First-principles data

wurtzite ZnSe in P63mc, -0.5% uniaxial strain along [11-20]
functional: HSE06
theoretical minimum direct band gap: 2.449 eV
observed: unstrained ZnSe (wurtzite, P63mc): band gap 2.8 eV (300 K, direct)

MnPd7 in Fm-3m, on the lattice of MnFe7
functional: MACE-MPA-0 (machine-learned potential)
min. optical phonon freq. at Γ (imag. as negative): 142.7 cm^-1

ordered Si₀.₄Ge₀.₆ in C2/m
functional: r²SCAN
ρ_calc: 4.208 g/cm³
⟨d_NN⟩: 2.391 Å
cell parameter a: 13.06 Å
lattice parameter b: 3.944 Å
c lattice constant: 9.646 Å
lattice parameter β (conventional cell): 119.5 degrees

platinum monoboride in I4/mmm
functional: r2SCAN+SOC
theoretical bandgap energy: 0.00 eV

MgB₂SiN₄ in I4̄2m
functional: r2SCAN+D3(BJ)-ATM
E_f: -0.94 eV atom⁻¹

indium phosphide in P6̄m2
functional: rMGGAC
N(E) within ~0.2 eV of E_F: 0.434 states/eV per atom
Fermi velocity averaged over the Fermi surface: 8.225 10⁵ m/s

Au₂LiSbS₄ in I4̄
functional: HSE06
theoretical bandgap energy: 0.96 eV

AgSrSi in P6₃/mmc
functional: GGA-PBEsol
bulk modulus B: 57 GPa

CuBTeSe in Cc
functional: r²SCAN
bulk modulus B: 85 GPa

Ti6PtTe2 in P-62m
functional: SCAN
N(E) within ~0.2 eV of E_F: 0.618 states/eV per atom

fcc silver
functional: HSEsol+SOC
theoretical bandgap energy: 0.00 eV
observed: band gap 0 eV (a metal, no gap)

ordered Mg₀.₅Cd₀.₅Sc₄Zr in I4/mmm
functional: HSE06
theoretical bandgap energy: 0.00 eV

TiSi₄C₅ in P3m1
functional: GGA-PBEsol
theoretical bandgap energy: 1.03 eV

MgSrBa₂S₄ in Cmmm
functional: GGA-PBEsol
G_H: 25.76 GPa
Hill Young's modulus E_H: 65.26 GPa
ν (Hill average): 0.267
polycrystalline P-wave velocity: 4.566 km/s
transverse wave speed c_T in a polycrystalline solid: 2.574 km/s

LiNbO3-type magnesium titanate
functional: rigid-ion Morse (force field)
min. optical phonon freq. at Γ (imag. as negative): 210.4 cm^-1

Ag₂CsF₃ in Immm
functional: DD-r2SCANH
theoretical minimum direct band gap: 5.190 eV

As₃PTe₆ in Cm
functional: LDA
remark: doubtful: it includes the strain energy of another functional's geometry
E_f: 0.04 eV atom⁻¹

Ti₃W₂C₅ in P6̄m2
functional: r2SCAN+rVV10
theoretical bandgap energy: 0.00 eV

Sc2SbAsO6 in R3m, -1.6% biaxial strain in the (10-10) plane
functional: HSE06
atomic volume: 14.4 Å3/atom

CuAu-ordered Ga₀.₅Al₀.₅N
functional: HSEsol
theoretical minimum direct band gap: 4.123 eV

Si₂Ge₃C in Cm
functional: HSE12s
atomic volume: 17.3 Å3/atom

RuLa₂KO₆ in C2/m
functional: TASK
remark: not the ground state; doubtful
hole effective mass m_h* harmonically averaged over directions: 3.463 m_e

WC-type MoN in P-6m2
functional: r²SCAN
remark: without LO-TO splitting
highest Γ-point phonon frequency: 504 cm^-1

Ag₂Au₄YLa₅ in I4mm
functional: HSE06
theoretical bandgap energy: 0.00 eV

Ti₆Zr₃CN₂ in C2/m, +2.4% biaxial strain in (001), no Poisson relaxation
functional: r²SCAN
⟨d_NN⟩: 2.149 Å
shortest bond length from C to its first coordination sphere: 2.099 Å
maximum first-shell bond length around carbon: 2.369 Å

CsScS2 in P63/mmc, at 1.5 GPa
functional: GGA-PBEsol
atomic volume: 24.1 Å3/atom

sodium bismuth fluoride in P4/mmm
functional: HSE06
cell parameter a: 3.935 Å
c lattice constant: 5.586 Å
ρ_calc: 5.912 g/cm³
⟨d_NN⟩: 2.386 Å

Mn₂CuAs₂O₈ in P1̄, same cell size and shape as CuZn₂As₂O₈
functional: rev-vdW-DF2+U
magnetization M: 0.85 Bohr magnetons per atom

Ga₂In₂PSbAsN in Pm
functional: LDA
atomic volume: 22.0 Å3/atom

Ta₂Se₃ in P2₁/m, (100) in-plane biaxial strain of +2.4%
functional: HSE12s+SOC
N(E) within ~0.2 eV of E_F: 0.285 states/eV per atom

Al₂Mg₂S₃Te₂ in P3̄m1, under an applied pressure of 4.5 GPa
functional: HSE06+D3
theoretical minimum direct band gap: 3.693 eV

AuMoZr₂ in P4/mmm
functional: r²SCAN
phonon-limited basal-plane resistivity at room temperature: 31.65 μΩ cm
e-ph resistivity at room temperature (I ∥ c): 22.61 μΩ cm
total EPC strength λ: 0.601
mean free path of electrons at room temperature: 4.678 nm